Calculations on Nb2VN3 (Cm) (+1% uniaxial strain along [001]) with PBE yield a cell volume per atom of 10.3 Å³/atom.

With PBE+D3(BJ), we obtain for P4 S5 Se1 (Cm, #8) (2 GPa) (remark: without LO-TO splitting) a top zone-centre optical mode of 429 cm⁻¹.

Calculations on bcc Fe with PBE yield a magnetization M of 2.17 μB/atom. When it is measured, the saturation moment per atom is 2.2 μB (bcc).

With PET-MAD-S 1.6 (machine-learned potential), we obtain for the hafnium zirconium titanium nitride Hf2ZrTiN4 (Cm, #8) ((001) plane strained biaxially by -1.5%) an E_strained − E_unstrained of 7.223 meV/atom and a mean in-plane stress σ_∥ (positive = tensile) of -7.053 GPa.

Calculations on the calcium lead titanium oxide CaPbTi2O6 (Pmm2, #25) with r²SCAN (remark: doubtful: it includes the strain energy of another functional's geometry) yield a formation energy of -2.95 eV/atom.

With PBEsol, we obtain for 2H-LiNbS2 (P63/mmc, #194) (-2.4% uniaxial deformation along [11-20]) (remark: without LO-TO splitting) a top zone-centre optical mode of 474 cm⁻¹.

With PBE, we obtain for C1 Cr1 N1 Ti1 (Cm, #8) (+1.2% [001]/[010] shear strain) a density of states within about 0.4 eV of the Fermi energy of 0.315 states/eV per atom and a largest local magnetic moment (spin contribution) of 1.889 μB.

With PBE, we obtain for a sheet of S1 Se3 W2 (remark: doubtful) an ionization potential (IP) of 5.03 eV.

Calculations on wurtzite ZnTe (P63mc) with GW (G₀W₀@PBE) yield a calculated band gap of 2.27 eV. In the lab, ZnTe (P63mc) shows a band gap of 2.3 eV (nanostructure, micro-photoluminescence of single nanowires at room temperature).

Calculations on Ag2Co2AlGaO6 (Pmm2) (+2.4% biaxial strain in the (001) plane) with PBE (remark: not the ground state) yield a longest Ga–X distance (X = first-shell neighbor) of 2.021 angstrom and a perpendicular strain ε_⊥ along the (001) normal of -2.201 %.

Calculations on rorisite (CaFCl) (P4/nmm, #129) with vdW-DF2 yield a cell volume per atom of 18.4 Å³/atom. In the lab, CaFCl (P4/nmm) shows a volume of 17.23 Å³/atom (diffraction).

With r²SCAN, we obtain for the scandium cadmium indium oxide ScCdInO4 (R3m, #160) a formation energy of -2.31 eV/atom.

With r²SCAN, we obtain for HfZrTa2O8 (Pmmm) a density of states within about 0.4 eV of the Fermi energy of 0.350 states/eV per atom.

Calculations on the lithium iron nitride Li3FeN2 (Ibam, #72) (+1.8% [001]/[100] shear strain) with PBE yield a density of states within about 0.4 eV of the Fermi energy of 0.355 states/eV per atom, a spin polarization near E_F of -40.41 %, a largest local magnetic moment (spin contribution) of 0.804 μB, an E_strained − E_unstrained of 0.479 meV/atom and a shear stress component of 0.965 GPa.

Calculations on Fe15Co intermetallic (Pm-3m, #221) (+2% uniaxial deformation along [001]) with PBEsol yield a magnetization M of 2.24 μB/atom.

With revPBE, we obtain for a sheet of Ge2 S1 Se1 (remark: doubtful: it relaxed to a cell whose proportions differ from the given one's by over 8%) an ionization potential (IP) of 5.06 eV.